Computed values

[DFT-PBEsol] monoclinic Ti3NiSi4 (Pm, monoclinic), at 7.5 GPa: volume per atom = 13.1 Å3/atom
[PBE+D3(BJ)] In2Al3As5 (C2): theoretical electronic band gap = 0.81 eV
[revPBE] monoclinic CoPtSi2 (P21, monoclinic): DOS within ~0.2 eV of EF = 0.393 states/eV per atom
[DFT-PBEsol] rhombohedral KLuS2 (R-3m, rhombohedral), at 2 GPa: electron effective mass m* = 0.45 mₑ
[SevenNet-l3i5 (machine-learned potential)] tetragonal Sr2LuNbO6 (P4/mmm, tetragonal): elastic modulus C44 = 30.33 GPa
[DFT-PBE] HfSe2, nanosheet, +0.8% biaxial strain in its plane: electron affinity χ = 5.05 eV
[PBE+D3(BJ)] CuBr2 (C2/m), +1.6% biaxial strain in the (001) plane, other dimensions held: DOS within ~0.2 eV of EF = 0.694 states/eV per atom, mean Fermi speed = 3.385 10⁵ m/s, energy relative to the unstrained structure = 2.576 meV per atom, mean in-plane stress (negative in compression) = 1.066 GPa
[bond-order (force field)] Cd3SeTe2 (Imm2): volume per atom = 31.7 Å3/atom
[PBE+D3(BJ)] rhombohedral BiGaSe2Te (R3m, rhombohedral): volume per atom = 26.6 Å3/atom
[DFT-PBEsol] trigonal In2AlSbAs2 (P3m1, trigonal), +0.8% biaxial strain in the (0001) plane (remark: without LO-TO splitting): top zone-centre optical mode = 339 cm⁻¹
[DFT-PBE] Cu (Fm-3m): DOS within ~0.2 eV of EF = 0.305 states/eV per atom, mean Fermi speed = 10.89 10⁵ m/s, Voigt–Reuss–Hill shear modulus = 50.30 GPa, Young's modulus E in the Hill approximation = 134.8 GPa, elastic modulus C11 = 175.1 GPa, elastic modulus C12 = 123.2 GPa; vs lab value: shear modulus 48.3 GPa (293 K, 99.9% purity), Young's modulus 124 GPa (fcc), C11 169 GPa, C12 123 GPa (fcc, single crystal, 298 K)
[HSE06@PBE] hexagonal BN (P63/mmc, hexagonal), -1% biaxial strain in the (0001) plane: theoretical minimum vertical band gap = 5.004 eV; vs lab value: BN (hexagonal layered, P63/mmc): smallest direct gap 6.36 eV (film, 300 K, photocurrent excitation spectroscopy)
[DFT (LDA)] hexagonal Ni2Cu3Al3 (P-6m2, hexagonal) (remark: doubtful: it includes the strain energy of another functional's geometry): heat of formation = -0.26 eV/atom
[DFT (LDA)] D019 Ti3Sn (P63/mmc, hexagonal): volume per atom = 17.0 Å3/atom
[DFT-PBE] D022-TiGa3, -3% uniaxial strain along [110], other dimensions held: mean nearest-neighbour distance = 2.608 Å, shortest bond length from Ti to its first coordination sphere = 2.608 Å, longest center-to-vertex distance in the Ti coordination polyhedron = 2.892 Å
[DFT-r2SCAN] Mg2FeNbO6 (P21/m): highest spin magnetic moment among all atomic sites = 4.110 Bohr magnetons